Computed values

1. AlGaN2 (P3m1): RPBE calculated smallest direct gap 2.822 eV
2. Ga2AlN3 (Cc), uniaxial strain ∥ [100]: -0.5%: PBEsol calculated smallest direct gap 2.462 eV [experiment: Ga2AlN3 (alloy, P63mc): band gap 4.09 eV (film, photoluminescence peak)]
3. PbLi8O6 (R-3), +1.6% strain along [0001], no Poisson relaxation: PBE0@PBE calculated smallest direct gap 4.804 eV
4. double perovskite NbScBa2O6 (Fm-3m): HSE06 calculated smallest direct gap 4.235 eV
5. SbAlO3 (P4mm): HSE06@PBE calculated smallest direct gap 2.978 eV
6. Ti2PbBaO6 (Pmm2): GW (G0W0@PBE) calculated smallest direct gap 3.861 eV
7. Hf2ZrTiO8 (P-4m2): LDA calculated smallest direct gap 2.239 eV
8. BiSb3Se4Te2 (Pm), (001)-plane biaxial strain: +2.4%: PBE+D3(BJ) calculated smallest direct gap 0.187 eV
9. ScLa3O6 (R3), (0001)-plane biaxial strain: +1.6%: PBE calculated smallest direct gap 3.869 eV
10. LaY2LuO6 (Pm), +6.75% shear strain between [001] and [010]: r²SCAN calculated smallest direct gap 4.595 eV
11. AgLiSb2O6 (R32): HSE06@PBE (remark: doubtful: the step to a band edge, which was taken from another method's bands, may not hold here) calculated smallest direct gap 1.361 eV
12. tetragonal HfO2, uniaxial strain ∥ [001]: -1.2%: WC calculated smallest direct gap 4.521 eV [experiment: unstrained HfO2 (monoclinic, P21/c): smallest direct gap 5.61 eV (powder, 300 K, diffuse reflectance)]
13. Ge5STe4 (Cm), +2.4% biaxial (001) strain at constant perpendicular cell length: PBEsol calculated smallest direct gap 0.520 eV
14. TaSbO5 (I4mm), P = 3 GPa: LAK calculated smallest direct gap 2.440 eV
15. ilmenite NbLiO3, (0001)-plane biaxial strain: -0.75%: HSE06@PBE calculated smallest direct gap 5.930 eV [experiment: unstrained NbLiO3 (R3c): smallest direct gap 3.8 eV (single crystal, optical absorption)]
16. Pb4SSe3 (Pmmm): r²SCAN calculated smallest direct gap 0.459 eV
17. half-Heusler CoTiSb: GW (G0W0@PBE) calculated smallest direct gap 2.001 eV
18. MoWS2Te2 (Cm), (100)-plane biaxial strain: +1.5%: LDA calculated smallest direct gap 1.101 eV
19. WPbO5 (Pm), in the unit cell of HfWO5: r²SCAN calculated smallest direct gap 2.025 eV
20. Mg2BaP2 (P-3m1), +2.25% biaxial (0001) strain at constant perpendicular cell length: r²SCAN calculated smallest direct gap 2.214 eV
21. K6ZnS4 (P63mc), -0.75% uniaxial strain along [11-20]: PBEsol calculated smallest direct gap 2.057 eV
22. AlInO3 (R3c), (11-20)-plane biaxial strain: +0.5%: BLYP+D3 calculated smallest direct gap 2.537 eV
23. ZnSiN2 (R3m): PBEsol calculated smallest direct gap 0.684 eV
24. GaInP2 (P3m1): PW91 calculated smallest direct gap 0.461 eV [experiment: GaInP2 (alloy, F-43m): band gap 1.9 eV (295 K)]
25. SnSSe (P2/m): r2SCAN+rVV10 calculated smallest direct gap 1.307 eV
26. Ga2PAs (P-4m2): PBE0@PBE calculated smallest direct gap 2.287 eV [experiment: GaP0.5As0.5 (alloy, F-43m): smallest direct gap 2.04 eV (polycrystal, 1e+17 carriers per cm³, 300 K, electroreflectance)]
27. SnMg2SiN4 (I-4): PBE0@PBE calculated smallest direct gap 4.337 eV
28. Ge5SiN8 (R-3m), (10-10)-plane biaxial strain: +1%: HSE06@PBE calculated smallest direct gap 3.214 eV
29. InNa5Se2S2 (P2_1): LDA calculated smallest direct gap 1.511 eV
30. CaK2C2O6 (R-3m), (10-10)-plane biaxial strain: -2%: PBE0@PBE calculated smallest direct gap 7.377 eV
31. AlInSb2 (P-4m2), (001)-plane biaxial strain: -1.5%: HSE06 calculated smallest direct gap 1.430 eV
32. Sn2HfSiO8 (Cmmm), (001)-plane biaxial strain: +3%: HSE06@PBE calculated smallest direct gap 3.712 eV